DFT results

Si2GeN4 (P21/m), -1.2% biaxial strain in the (100) plane | HSE06@PBE | calculated bandgap energy 5.43 eV
ScGa3N4 (P-6m2) | PBE | theoretical density 5.373 g/cm3 | ⟨dNN⟩ 2.010 Å | lattice parameter a 3.481 Å | cell length c 9.135 Å | ⟨dNN⟩ (Sc site, 3-fold coordination) 2.010 Å
GeAs2S2Te2 (I-4m2), on the lattice of GeSb2S2Te2 | LDA | calculated bandgap energy 0.00 eV
In2GeSiO7 (Cm) | PBEsol+D3(BJ) (remark: doubtful: it includes the strain energy of another functional's geometry) | formation energy from the elements -2.04 eV/atom
cubic Al2Ru (Fm-3m) | PBEsol | K0 135 GPa
monoclinic SbVF8 (C2/m) | PBE | largest atomic spin magnetic moment 1.076 Bohr magnetons
trigonal Ba2NF (P-3m1), (0001) biaxial strain, ε = +1.5% | PBE | lattice parameter a 3.975 Å | cell length c 6.919 Å | theoretical density 5.396 g/cm3 | ⟨dNN⟩ 2.820 Å | distance from fluorine to the closest atom in its first coordination shell 2.994 Å | longest F–neighbour distance in the first coordination sphere 2.994 Å
trigonal Zn6S3Se2Te (P3m1) | PBE | theoretical density 4.697 g/cm3 | ⟨dNN⟩ 2.416 Å | lattice parameter a 4.003 Å | cell length c 19.72 Å | ⟨dNN⟩ (Zn site, 4-fold coordination) 2.459 Å
CoAg3 (Cmmm) | EAM (force field) | mean atomic volume 16.0 Å³/atom
cubic cadmium pyroniobate (Cd2Nb2O7) (Fd-3m), with the lattice vectors of Cd2Re2O7 | PBEsol | ⟨dNN⟩ 2.026 Å | ⟨dNN⟩ (Nb site, 6-fold coordination) 1.952 Å
hexagonal CaPd5 (P6/mmm) | PBE | elastic stiffness coefficient c33 222.5 GPa | elastic stiffness coefficient c44 49.57 GPa | ν_VRH 0.309 | polycrystalline longitudinal sound velocity 4.621 km/s | isotropic aggregate VS 2.429 km/s | Debye characteristic temperature from elastic data 306.3 K
MnCoTe2 (Pmma) | SevenNet-l3i5 (machine-learned potential) | formation energy from the elements -0.02 eV/atom
monoclinic In3Ga5N8 (Pm) | r2SCAN (remark: doubtful: it includes the strain energy of another functional's geometry) | formation energy from the elements -0.38 eV/atom
hexagonal-diamond Ge (P63/mmc), -1.6% biaxial strain in the (10-10) plane | optB86b-vdW (remark: doubtful: the k-mesh, or the interpolation on it, may be too coarse; without LO-TO splitting) | highest-frequency Γ mode without LO–TO splitting 285 cm^-1 [experiment: unstrained Ge (4-layer polytype, P63/mmc): highest zone-centre phonon 299 cm⁻¹ (powder, Raman)]
In5Al3N8 (C2/m), +1% biaxial strain in the (010) plane | r2SCAN | lattice parameter a 11.06 Å | b 6.257 Å | cell length c 5.486 Å | theoretical density 7.112 g/cm3 | ⟨dNN⟩ 2.171 Å | distance from nitrogen to the closest atom in its first coordination shell 2.115 Å
orthorhombic Ga3AsSb2 (Imm2), uniaxial strain ∥ [010]: +1% | PBEsol | mean atomic volume 26.8 Å³/atom